{"formula": "TiMoC", "sg": "I41md", "xc": "PBEsol", "a-axis length [Å]": 4.219, "c-axis length [Å]": 8.507, "ρ_calc [g/cc]": 6.836, "average nearest-neighbor distance ⟨dNN⟩ [Å]": 2.032}
{"formula": "trigonal SrGe₂", "xc": "PBEsol", "a-axis length [Å]": 4.111, "c-axis length [Å]": 5.071, "ρ_calc [g/cc]": 5.211, "average nearest-neighbor distance ⟨dNN⟩ [Å]": 2.756, "experiment": "a = 4.104, c = 5.165 Å (experimental value quoted from Evers et al.)"}
{"formula": "cubic K₃Bi", "xc": "r2SCAN", "a-axis length [Å]": 8.606, "ρ_calc [g/cc]": 3.400, "average nearest-neighbor distance ⟨dNN⟩ [Å]": 3.727, "shortest K–X distance (X in the first shell) [Å]": 3.727, "longest K–neighbour distance in the first coordination sphere [Å]": 3.727, "experiment": "a = 8.805 Å (powder X-ray diffraction); K3Bi (hexagonal, P63/mmc): density 2.98 g/cm³ (calculated density)"}
{"formula": "tetragonal Ta₂Si", "sg": "I4/mcm, No. 140", "case": "at 12 GPa", "xc": "PBEsol", "a-axis length [Å]": 6.043, "c-axis length [Å]": 4.954, "ρ_calc [g/cc]": 14.32, "average nearest-neighbor distance ⟨dNN⟩ [Å]": 2.546, "shortest Ta–X distance (X in the first shell) [Å]": 2.580, "longest Ta–neighbour distance in the first coordination sphere [Å]": 3.201, "experiment": "Ta2Si (C16, I4/mcm) at ambient pressure: density 13.5 g/cm³; Ta2Si (tetragonal, I4/mcm) at ambient pressure: a = 6.157 Å"}
{"formula": "cubic HfOs", "sg": "Pm3̄m, No. 221", "xc": "PBEsol", "a-axis length [Å]": 3.219, "ρ_calc [g/cc]": 18.35, "average nearest-neighbor distance ⟨dNN⟩ [Å]": 2.788, "experiment": "a = 3.239 Å (diffraction)"}
{"formula": "hexagonal Ti₂AlN", "sg": "P6₃/mmc, No. 194", "case": "-3% biaxial strain in the (0001) plane", "xc": "PBEsol", "a-axis length [Å]": 2.876, "c-axis length [Å]": 13.78, "ρ_calc [g/cc]": 4.602, "average nearest-neighbor distance ⟨dNN⟩ [Å]": 2.230, "shortest N–X distance (X in the first shell) [Å]": 2.037, "longest N–neighbour distance in the first coordination sphere [Å]": 2.037, "experiment": "unstrained Ti2AlN (H phase, P63/mmc): a = 2.991, c = 13.619 Å, density 4.3 g/cm³ (from X-ray lattice parameters)"}
{"formula": "2H-ZnS", "case": "at 5 GPa", "xc": "PBEsol", "a-axis length [Å]": 3.711, "c-axis length [Å]": 6.104, "ρ_calc [g/cc]": 4.446, "average nearest-neighbor distance ⟨dNN⟩ [Å]": 2.278, "shortest Zn–X distance (X in the first shell) [Å]": 2.278, "longest Zn–neighbour distance in the first coordination sphere [Å]": 2.279, "experiment": "ZnS (wurtzite 2H, P63mc) at ambient pressure: density 4.089 g/cm³ (X-ray density); ZnS (wurtzite, P63mc) at ambient pressure: a = 3.81, c = 6.26 Å"}
{"formula": "hexagonal MgB₂", "case": "at 10 GPa", "xc": "PBEsol", "a-axis length [Å]": 3.012, "c-axis length [Å]": 3.407, "ρ_calc [g/cc]": 2.849, "average nearest-neighbor distance ⟨dNN⟩ [Å]": 1.971, "shortest Mg–X distance (X in the first shell) [Å]": 2.434, "longest Mg–neighbour distance in the first coordination sphere [Å]": 2.434, "experiment": "MgB2 (AlB2 type, P6/mmm) at ambient pressure: a = 3.083, c = 3.521 Å; MgB2 (hexagonal, P6/mmm) at ambient pressure: density 2.57 g/cm³ (298 K)"}
{"formula": "orthorhombic BN", "sg": "Fmm2, No. 42", "xc": "rev-vdW-DF2", "a-axis length [Å]": 2.514, "b [Å]": 6.598, "c-axis length [Å]": 4.348, "ρ_calc [g/cc]": 2.286, "average nearest-neighbor distance ⟨dNN⟩ [Å]": 1.450, "shortest B–X distance (X in the first shell) [Å]": 1.450, "experiment": "BN (phase not stated): density 2.3 g/cm³ (pyrolytic)"}
{"formula": "trigonal Pt₂Ga₃", "sg": "P3̄m1, No. 164", "case": "-0.75% biaxial strain in the (0001) plane", "xc": "PBEsol", "a-axis length [Å]": 4.211, "c-axis length [Å]": 5.266, "ρ_calc [g/cc]": 12.30, "average nearest-neighbor distance ⟨dNN⟩ [Å]": 2.528, "shortest Ga–X distance (X in the first shell) [Å]": 2.514, "longest Ga–neighbour distance in the first coordination sphere [Å]": 3.076, "experiment": "unstrained Pt2Ga3 (D5_13, P-3m1): a = 4.22, c = 5.17 Å"}
{"formula": "Cs2AgSbCl6 double perovskite", "sg": "Fm-3m", "xc": "r2SCAN", "a-axis length [Å]": 10.69, "ρ_calc [g/cc]": 3.846, "average nearest-neighbor distance ⟨dNN⟩ [Å]": 2.881, "shortest Sb–X distance (X in the first shell) [Å]": 2.650, "longest Sb–neighbour distance in the first coordination sphere [Å]": 2.650, "experiment": "a = 10.713 Å (powder X-ray diffraction)"}
{"formula": "trigonal AgCuSn₂", "sg": "P3̄m1, No. 164", "xc": "PBEsol", "a-axis length [Å]": 4.206, "c-axis length [Å]": 5.308, "ρ_calc [g/cc]": 8.351, "average nearest-neighbor distance ⟨dNN⟩ [Å]": 2.669}
{"formula": "rhombohedral Y₂C", "sg": "R3̄m, No. 166", "case": "at 3 GPa", "xc": "PBEsol", "a-axis length [Å]": 3.520, "c-axis length [Å]": 17.89, "ρ_calc [g/cc]": 4.926, "average nearest-neighbor distance ⟨dNN⟩ [Å]": 2.432, "shortest C–X distance (X in the first shell) [Å]": 2.432, "longest C–neighbour distance in the first coordination sphere [Å]": 2.432, "experiment": "Y2C (anti-CdCl2 type, R-3m) at ambient pressure: a = 3.617, c = 17.96 Å"}
{"formula": "tetragonal ordered W₀.₅Mo₀.₅GeSi", "sg": "P4mm, No. 99", "xc": "PBEsol", "a-axis length [Å]": 3.249, "c-axis length [Å]": 8.002, "ρ_calc [g/cc]": 9.460, "average nearest-neighbor distance ⟨dNN⟩ [Å]": 2.620}
{"formula": "tetragonal Ru₂RhPt", "sg": "P4mm, No. 99", "xc": "PBEsol", "a-axis length [Å]": 2.683, "c-axis length [Å]": 7.660, "ρ_calc [g/cc]": 15.06, "average nearest-neighbor distance ⟨dNN⟩ [Å]": 2.647}
{"formula": "rhombohedral KNbO₃", "xc": "PBEsol", "a-axis length [Å]": 5.657, "c-axis length [Å]": 6.946, "ρ_calc [g/cc]": 4.659, "average nearest-neighbor distance ⟨dNN⟩ [Å]": 2.072, "shortest K–X distance (X in the first shell) [Å]": 2.754, "longest K–neighbour distance in the first coordination sphere [Å]": 2.914, "experiment": "KNbO3 (perovskite type): density 4.62 g/cm³ (X-ray cell volume)"}
{"formula": "perovskite KMgF₃", "sg": "Pm3̄m, No. 221", "xc": "PBEsol", "a-axis length [Å]": 3.984, "ρ_calc [g/cc]": 3.160, "average nearest-neighbor distance ⟨dNN⟩ [Å]": 2.157, "average distance from K to its 12 nearest neighbors [Å]": 2.817, "experiment": "a = 4.01 Å (perovskite, cubic or pseudocubic cell), density 3.2 g/cm³"}
{"formula": "cristobalite-type BAsO4", "sg": "I-4", "case": "at 10 GPa", "xc": "PBEsol", "a-axis length [Å]": 4.165, "c-axis length [Å]": 6.849, "ρ_calc [g/cc]": 4.185, "average nearest-neighbor distance ⟨dNN⟩ [Å]": 1.501, "shortest As–X distance (X in the first shell) [Å]": 1.704, "longest As–neighbour distance in the first coordination sphere [Å]": 1.704, "experiment": "BAsO4 (I-4) at ambient pressure: a = 4.458, c = 6.796 Å; BAsO4 (tetragonal, I-4) at ambient pressure: density 3.64 g/cm³ (298 K)"}
{"formula": "rhombohedral B₂AsSb", "sg": "R3m, No. 160", "xc": "PBEsol", "a-axis length [Å]": 3.540, "c-axis length [Å]": 17.37, "ρ_calc [g/cc]": 5.768, "average nearest-neighbor distance ⟨dNN⟩ [Å]": 2.113, "shortest B–X distance (X in the first shell) [Å]": 2.052, "longest B–neighbour distance in the first coordination sphere [Å]": 2.270}
{"formula": "SrP", "sg": "P-62m", "xc": "PBEsol", "a-axis length [Å]": 8.001, "c-axis length [Å]": 5.959, "ρ_calc [g/cc]": 3.577, "average nearest-neighbor distance ⟨dNN⟩ [Å]": 2.668, "experiment": "a = 8.04, c = 6.031 Å (diffraction)"}
{"formula": "scheelite-type BaMoO4", "sg": "I41/a", "xc": "PBEsol", "a-axis length [Å]": 5.576, "c-axis length [Å]": 12.61, "ρ_calc [g/cc]": 5.036, "average nearest-neighbor distance ⟨dNN⟩ [Å]": 1.932, "shortest Mo–X distance (X in the first shell) [Å]": 1.776, "longest Mo–neighbour distance in the first coordination sphere [Å]": 1.776, "experiment": "a = 5.581, c = 12.819 Å (tetragonal, ball-milled 30 min at 850 rpm, 27 nm crystallites, powder XRD), density 5.01 g/cm³ (tetragonal, 298 K)"}
{"formula": "AlB2-type VB₂", "sg": "P6/mmm, No. 191", "case": "at 5 GPa", "xc": "PBEsol", "a-axis length [Å]": 2.967, "c-axis length [Å]": 2.967, "ρ_calc [g/cc]": 5.328, "average nearest-neighbor distance ⟨dNN⟩ [Å]": 1.897, "shortest V–X distance (X in the first shell) [Å]": 2.266, "longest V–neighbour distance in the first coordination sphere [Å]": 2.266, "experiment": "VB2 (AlB2 type, P6/mmm) at ambient pressure: density 5.1 g/cm³ (X-ray density); VB2 (C32, P6/mmm) at ambient pressure: a = 2.998, c = 3.056 Å (V-rich)"}
{"formula": "Mg3Sb2", "sg": "P-3m1", "case": "at 1 GPa", "xc": "PBEsol", "a-axis length [Å]": 4.524, "c-axis length [Å]": 7.131, "ρ_calc [g/cc]": 4.157, "average nearest-neighbor distance ⟨dNN⟩ [Å]": 2.858, "shortest Mg–X distance (X in the first shell) [Å]": 2.809, "longest Mg–neighbour distance in the first coordination sphere [Å]": 3.223, "experiment": "Mg3Sb2 (La2O3 type (D5_2), P-3m1) at ambient pressure: a = 4.57, c = 7.23 Å; Mg3Sb2 (hexagonal, P-3m1) at ambient pressure: density 4 g/cm³"}
{"formula": "trigonal ordered Ga₀.₅Al₀.₅As", "sg": "P3m1, No. 156", "case": "at 2 GPa", "xc": "PBEsol", "a-axis length [Å]": 3.976, "c-axis length [Å]": 6.544, "ρ_calc [g/cc]": 4.570, "average nearest-neighbor distance ⟨dNN⟩ [Å]": 2.438, "shortest Ga–X distance (X in the first shell) [Å]": 2.443, "longest Ga–neighbour distance in the first coordination sphere [Å]": 2.449}